Calculated properties

We ran DFT (r2SCAN) on La2CuScO6 (P21/c) and found that its atomic volume is 12.5 A^3/atom.
When FeSb3 (Im-3) is calculated with DFT (r2SCAN), the atomic volume is 24.3 A^3/atom.
When Sr$_2$Ni$_5$O$_{10}$Br$_2$ (P$\bar{1}$, triclinic) is calculated with r2SCAN+rVV10, the atomic volume is 16.0 A^3/atom.
We ran DFT (PBE) on LaPt2O4 (I41/a) and found that its atomic volume is 13.5 A^3/atom.
We ran DFT (r2SCAN) on MnGeO$_4$ (Pnc2, orthorhombic) and found that its atomic volume is 9.1 A^3/atom.
We ran HSEsol on chalcopyrite-type LiPN$_2$ and found that its atomic volume is 9.1 A^3/atom. In experiments on it, the volume is 9.31 Å³/atom (diffraction).
When Co$_2$NbO$_6$ (P4$_2$/mnm, tetragonal) is calculated with DFT (r2SCAN), the atomic volume is 9.7 A^3/atom.
We ran r2SCAN+rVV10 on ThZr$_2$I$_6$ (P6$_3$/mcm, hexagonal) and found that its atomic volume is 33.3 A^3/atom.